1. ordered GeS0.5Te0.5 (110) (space group No. 11), 13.1 Å thick film: LDA computed VBM–CBM gap 0.7 eV
2. SnGe4Si (space group No. 1), neutral antisite Ge on the Si sublattice (Ge_Si) (next to 2 Ge and 2 Sn), 24-atom simulation cell: PBEsol mean density of states in a window of roughly ±0.4 eV centred on EF 0.064 states/eV per atom
3. AgAuCaSr, thin film exposing the (110) face, film thickness ~8 Å: rev-vdW-DF2 mean density of states in a window of roughly ±0.2 eV centred on EF 0.664 states/eV per atom
4. PtSn2ZrSe8 (space group No. 5): HSE06 computed VBM–CBM gap 1.2 eV
5. LaHf2Ir2 (space group I4/mmm), Pt substituting for Ir, 5.56% Pt: r2SCAN mean density of states in a window of roughly ±0.4 eV centred on EF 0.774 states/eV per atom
6. Ta2Al4C5 (space group No. 12), neutral vacancy on the Al sublattice (V_Al) (4-fold site), 33-atom simulation cell: PBEsol mean density of states in a window of roughly ±0.4 eV centred on EF 0.292 states/eV per atom
7. NiV (100) (space group No. 129), 8.8 Å thick film: r2SCAN work function 4.1 eV
8. PdPt2Ge (space group No. 69), Fe substituting for Pt (Fe_Pt) (13-fold site), 1 in every 16 substituted: r2SCAN unit cell dimension a 7.681 Å, b-axis lattice constant 7.760 Å, lattice constant c 8.067 Å, average nearest-neighbor distance at the 13-coordinate dopant site 2.789 Å, ΔV/V (per-atom volumes) -0.463 %
9. Ge2N2S (space group No. 36): AK13 (remark: doubtful) harmonic mean of the directional hole effective masses 1.159 m₀
10. Al5Rh4Ti (110) (space group No. 123), 4.2 Å thick film: PBEsol computed VBM–CBM gap 0.0 eV
11. Sr3AsSb (100) (space group No. 59), 4.7 Å thick film: LDA ionization potential (IP) 2.4 eV
12. Ni5Ta2 (space group No. 15): TM mean density of states in a window of roughly ±0.4 eV centred on EF 0.851 states/eV per atom
13. SnPb2Se2Te (space group No. 156), Cu substituting for Sn (Cu_Sn), 1 in every 4 substituted: TM (remark: doubtful: it includes the strain energy of another functional's geometry) substitutional energy 1.3 eV
14. orthorhombic NiYO3 (001), 5.1 Å thick film: HSE06 magnetization M 0.2 μ_B/atom
15. 2H-GaAs: r2SCAN unit cell dimension a 3.994 Å, lattice constant c 6.587 Å; vs experiment: a = 3.989, c = 6.564 Å (powder)
16. Rb2PdH4 (space group I4/mmm): SevenNet-l3i5 (machine-learned potential) second-order elastic constant C44 4.51 GPa, Voigt-Reuss-Hill Poisson ratio ν_VRH 0.325, longitudinal acoustic velocity (polycrystalline average) 2.640 km/s, speed of sound (shear waves, polycrystal) 1.344 km/s, elastic-constant Debye temperature TD 159.8 K